DFT results

ordered Sn₀.₇₅Ge₀.₂₅O (space group C2/m, #12) (uniaxial strain ∥ [001]: -1.5%) was studied in rev-vdW-DF2, where its lattice constant a equals 5.402 Å, its lattice constant b equals 5.389 Å, its lattice constant c equals 18.66 Å, its density equals 6.023 g/cm³, its mean distance to the nearest neighbour equals 2.136 Å and its shortest distance from Ge to its first shell of neighbours equals 1.975 Å.
Na₃Y₃Se₅S (space group Cm, #8) (under 1 GPa pressure) was studied in r2SCAN, where its lattice constant a equals 7.069 Å, its lattice constant b equals 12.24 Å, its lattice constant c equals 7.202 Å, its density equals 4.300 g/cm³, its mean distance to the nearest neighbour equals 2.846 Å and its shortest distance from Na to its first shell of neighbours equals 2.956 Å.
KRbCd2O3 (space group R-3m) (at 3 GPa) was studied in PBE, where its lattice constant a equals 6.534 Å, its lattice constant c equals 13.49 Å, its density equals 3.969 g/cm³ and its mean distance to the nearest neighbour equals 2.364 Å.
Li₂TaNbO₆ (space group R3, #146) was studied in LDA, where its lattice constant a equals 5.078 Å, its lattice constant c equals 13.69 Å, its density equals 6.254 g/cm³ and its mean distance to the nearest neighbour equals 1.921 Å.
YScGa₄N₆ (space group Cm, #8) (+1.2% (001) biaxial strain) was studied in PBE, where its lattice constant a equals 5.930 Å, its lattice constant b equals 10.30 Å, its lattice constant c equals 5.212 Å, its density equals 5.183 g/cm³, its mean distance to the nearest neighbour equals 2.013 Å and its shortest distance from Y to its first shell of neighbours equals 2.259 Å.
Ta₃Nb₄Ru₇ (space group P4mm, #99) (+1.5% (001) biaxial strain) was studied in PBE, where its lattice constant a equals 3.106 Å, its lattice constant c equals 23.55 Å, its density equals 11.86 g/cm³, its mean distance to the nearest neighbour equals 2.723 Å, its shortest distance from Ru to its first shell of neighbours equals 2.663 Å and its longest distance from Ru to its first shell of neighbours equals 3.193 Å.
In experiments on MgSc (Pm-3m), a = 3.597 Å (experiment quoted from Pearson's Handbook). Within PBEsol, CsCl-type MgSc is found to have a lattice constant a of 3.563 Å, a density of 2.542 g/cm³ and a mean distance to the nearest neighbour of 3.086 Å.
ZrNb₄N₅ (space group Immm, #71) was studied in PBEsol, where its lattice constant a equals 3.113 Å, its lattice constant b equals 4.382 Å, its lattice constant c equals 15.78 Å, its density equals 8.223 g/cm³ and its mean distance to the nearest neighbour equals 2.181 Å.